Calculated properties

When PbGeSSe in Pmn2_1 is calculated with r2SCAN+rVV10, the calculated smallest direct gap is 0.618 eV.
We ran r2SCAN+rVV10 on Ca2BiTaO6 in Pmm2 and found that its mean electron effective mass is 2.15 m_e.
When CuPt-ordered InAlP2 in R3m (-4.5% biaxial strain in the (0001) plane, other dimensions held) is calculated with HSE06@PBE, the calculated band gap is 1.63 eV. In experiments on Al0.5In0.5P (alloy, F-43m), the smallest direct gap is 2.69 eV (film, 5 K).
When As2PBr in P3m1 is calculated with LDA, the calculated band gap is 0.00 eV.
We ran r2SCAN on Na2MnO2 in C2/c and found that its largest spin moment on one atom is 4.370 μB.
When KMo2S6 in Fd-3m is calculated with PW91 (remark: doubtful: it includes the strain energy of another functional's geometry), the formation energy is -0.39 eV/atom.
We ran PBE+D4 on CdMgSSe in P3m1 (uniaxially strained by +1.5% along [1-100]) and found that its hole mass (harmonic mean over directions) is 0.408 m_e.
When AgGaSSe in R3m is calculated with PBE+D3(BJ), the volume is 21.8 Å³/atom.
When RuPdSi4 in R-3m (in the RuCoSi4 lattice) is calculated with PBEsol, the density of states within about 0.2 eV of the Fermi level is 0.338 states/eV per atom.
We ran PBE on NiPb3P4 in I-42m (biaxially strained by +2% in the (100) plane, cell otherwise fixed) and found that its calculated band gap is 0.00 eV.
When LaTaO4 in P2/c is calculated with PBEsol, the elastic Debye temperature is 395.2 K.
We ran r2SCAN on YTaO4 in P-4m2 and found that its calculated band gap is 2.80 eV. In the lab, YTaO4 (phase not stated) shows an optical gap of 5.0 eV (luminescence excitation spectrum).
When AlBNAs in R3m (in the GaBNAs lattice) is calculated with PBEsol, the mean distance to the nearest neighbour is 1.803 Å and the mean distance from the Al site to its 3 nearest neighbours is 1.974 Å.
When InScZnO4 in R3m (under biaxial strain of +0.8% in the (11-20) plane) is calculated with PBEsol, the mean electron effective mass is 0.26 m_e.
When NiTaO4 in Cmmm is calculated with PBE, the net magnetic moment is 0.19 μB/atom.
When LaAgO3 in Pm-3m (at 15 GPa) is calculated with PBEsol, the density of states within about 0.2 eV of the Fermi level is 0.158 states/eV per atom.
When BiSbSTe2 in R3m (-1% biaxial strain in the (0001) plane) is calculated with PBE+D3(BJ), the hole mass (harmonic mean over directions) is 0.181 m_e, the energy relative to the unstrained cell is 1.447 meV/atom and the mean in-plane stress, positive in tension is -0.790 GPa.
When In3GaSe4 in P3m1 is calculated with PBE+D3(BJ), the volume is 28.0 Å³/atom.
When PbCdF4 in P4/mmm (+3% uniaxial strain along [110], other dimensions held) is calculated with SevenNet-l3i5 (machine-learned potential), the energy relative to the unstrained cell is 5.444 meV/atom and the uniaxial stress, positive in tension is 3.668 GPa.
We ran PBEsol on luzonite-type In3GaAs4 in P-43m (under biaxial strain of +3% in the (001) plane) and found that its volume is 27.4 Å³/atom.
When PbBiGaTe4 in I-4m2 is calculated with PBEsol, the formation energy is -0.06 eV/atom.
When CsCuO in Cmcm is calculated with PBEsol, the volume is 25.2 Å³/atom. Measurements on CsCuO (Cmcm) find a volume of 25.60 Å³/atom (diffraction).
When CdZnTe2 in Pmm2 (biaxially strained by +1.5% in the (001) plane, cell otherwise fixed) is calculated with PBE0@PBE, the calculated smallest direct gap is 2.085 eV.
We ran PBEsol on Ti5Si3C in P6_3/mcm (under biaxial strain of +1% in the (0001) plane) and found that its volume is 13.7 Å³/atom.